{"compound": "MoSeO4", "space_group": "P2/m", "method": "MS2", "theoretical bandgap energy [eV]": 0.00}
{"compound": "Sn3ZnO4", "space_group": "Pmm2", "system": "+2% biaxial strain in the (001) plane", "method": "DFT (LDA)", "theoretical bandgap energy [eV]": 0.82}
{"compound": "ordered Ge0.5Si2.5N4", "space_group": "Pm, monoclinic", "method": "HSE06@PBE", "theoretical bandgap energy [eV]": 5.50}
{"compound": "ordered Zn2Sn0.5Si0.5O4", "space_group": "I-4, tetragonal", "method": "LAK", "theoretical bandgap energy [eV]": 2.51}
{"compound": "lithium zinc nitride (LiZnN)", "space_group": "F-43m, cubic", "system": "(110)-plane biaxial strain: +1.6%", "method": "HSE06@PBE", "theoretical bandgap energy [eV]": 1.73, "expt.": "unstrained LiZnN (F-43m): band gap = 1.91 eV (at an unstated temperature)"}
{"compound": "MnNiSb", "space_group": "I-4m2, tetragonal", "system": "cell parameters taken from AuMnSb", "method": "WC", "theoretical bandgap energy [eV]": 0.00, "expt.": "unstrained MnNiSb (C1_b half-Heusler, F-43m): band gap = 0 eV (metallic, no gap)"}
{"compound": "Zn2MgO3", "space_group": "P3m1, trigonal", "system": "(10-10)-plane biaxial strain: -1.5%", "method": "DFT-PBE", "theoretical bandgap energy [eV]": 1.16, "expt.": "Zn2MgO3 (alloy, P63mc): band gap = 3.99 eV (film, optical transmission)"}
{"compound": "NaSbBr2Cl2", "space_group": "Pm, monoclinic", "system": "(100)-plane biaxial strain: +2%", "method": "PBE0@PBE", "theoretical bandgap energy [eV]": 3.13}